Simulation summary

r2SCAN predicts that the Hf-Rh compound HfRh3 [Pm-3m, no. 221] has an average volume per atom of 15.0 Å³/atom. In experiments on it, the volume is 14.96 Å³/atom (diffraction). r2SCAN gives zinc monoxide [Cmcm, no. 63] an average volume per atom of 10.4 Å³/atom. In experiments on ZnO (P63mc), the volume is 11.90 Å³/atom (293 K, diffraction). r2SCAN+rVV10 predicts that CaTe [P63/mmc] has an average volume per atom of 39.2 Å³/atom. In experiments on CaTe (Fm-3m), the volume is 31.93 Å³/atom (diffraction). PBEsol predicts that La2ThAlC (lanthanum thorium aluminum carbide) [P4/mmm, no. 123] has an average volume per atom of 26.3 Å³/atom.